crystal & space group & system & functional & remark & calculated E$_g$ (direct) [eV] & experiment \\
\hline
O$_8$ScSi$_2$Ta & I$\bar{4}$m2 & -0.75% (110) biaxial strain & r2SCANh & - & 5.378 & - \\
GeO$_{10}$Zr$_4$ & I4/mmm & at p = 16 GPa & WC & - & 0.716 & - \\
O$_9$Pb$_3$Ti$_2$Zr & P4mm & +1% (001) biaxial strain & HSE06 & - & 3.193 & - \\
AsGa$_2$P & Pmc2$_1$ & uniaxial strain ε = +1.2% along [010] & PBE & - & 0.743 & GaP0.5As0.5 (alloy, F-43m): smallest direct gap = 2.04 eV (polycrystal, 1e+17 carriers per cm³, 300 K, electroreflectance) \\
ClHg$_2$I & I4mm & - & HSE06@PBE & - & 3.333 & - \\
germanium selenide & - & freestanding sheet, +1.6% uniaxial strain along the shortest lattice vector & HSE06@PBE & - & 1.251 & - \\
sodium bismuth sulfide & R$\bar{3}$m & at p = 4.5 GPa & GW (G₀W₀@PBE) & - & 2.165 & NaBiS2 (alloy, Fm-3m): band gap = 1.4 eV (nanostructure, optical absorption) \\
InN$_4$Sc$_3$ & P$\bar{4}$3m & -1% (111) biaxial strain & mBJ & - & 3.464 & - \\
GeMg$_2$O$_6$Sn & R3 & - & AM05+U & - & 2.794 & - \\
OsSeSn & Pmn2$_1$ & - & mBJ & - & 1.060 & - \\
S$_2$Se$_4$Sn$_3$ & P3m1 & uniaxial strain ε = -0.75% along [1$\bar{1}$00] & HSE06@PBE & - & 1.648 & - \\
aluminum nitride & - & freestanding sheet & HSE06 & - & 4.796 & - \\
BaBiNaO$_6$Ti & F$\bar{4}$3m & at p = 12 GPa & PBE0 & - & 3.380 & - \\
WMoO6 & Pmm2 & +0.75% uniaxial strain along [001] & HSE06@PBE & - & 2.272 & - \\
BrIn$_2$P & P$\bar{6}$m2 & - & PBEsol & - & 0.425 & - \\
Al4As3Sb & R3m & - & GW (G₀W₀@PBE) & - & 1.543 & - \\
In3AlAs4 & Cm & - & HSE06 & - & 0.981 & - \\
GaLuO$_3$ & C2/m & - & HSE06@PBE & - & 4.877 & - \\
t-selenium & - & at p = 6 GPa & HSE06@PBE & - & 0.752 & Se (P3221) at ambient pressure: smallest direct gap = 1.95 eV (at an unstated temperature) \\
Mg3ZnS3Se & Pmm2 & -3% biaxial strain in the (001) plane, other dimensions held & HSE06@PBE & - & 3.865 & - \\
BVO & P4/nbm & +1% (001) biaxial strain & HSE06 & - & 2.398 & - \\
W3MoSe8 & Pmm2 & -1.5% uniaxial strain along [010] & HSE06@PBE & - & 1.464 & - \\
silicon pyrophosphate & P6$_3$/m & - & HSE06@PBE & - & 7.883 & - \\
AlInSb$_2$ & R3m & - & RPBE+D3 & - & 0.370 & - \\
CdO$_2$Zn & R3m & +1% (0001) biaxial strain & PBE & doubtful: the gap is so narrow that the bands may be crossed or inverted & 0.085 & - \\
S$_7$TeW$_4$ & Cm & - & HSE06@PBE & - & 1.935 & - \\
AgCsO & Cmcm & using the CsAuO cell parameters & r²SCAN & - & 1.777 & - \\
In$_3$SSe$_2$ & - & freestanding sheet, in-plane ε$_{xx}$ = ε$_{yy}$ = +0.5% & HSE06@PBE & - & 2.282 & - \\
HgBr & I4/mmm & -1.6% uniaxial strain along [100] & rev-vdW-DF2 & - & 2.287 & - \\
Sc2S2Se & I-4m2 & at 1.5 GPa & GW (G₀W₀@PBE) & doubtful: the step to a band edge, which was taken from another method's bands, may not hold here & 1.557 & - \\
AlAsIn$_2$N$_4$ & Pm & - & HSE06@PBE & - & 1.192 & - \\
CuAu-I ordered As$_2$GaIn & - & - & r²SCAN & - & 0.310 & Ga0.5In0.5As (alloy, F-43m): band gap = 0.72 eV (polycrystal, 300 K, direct, n = 5e16 to 2.5e18 cm-3, photoconductivity) \\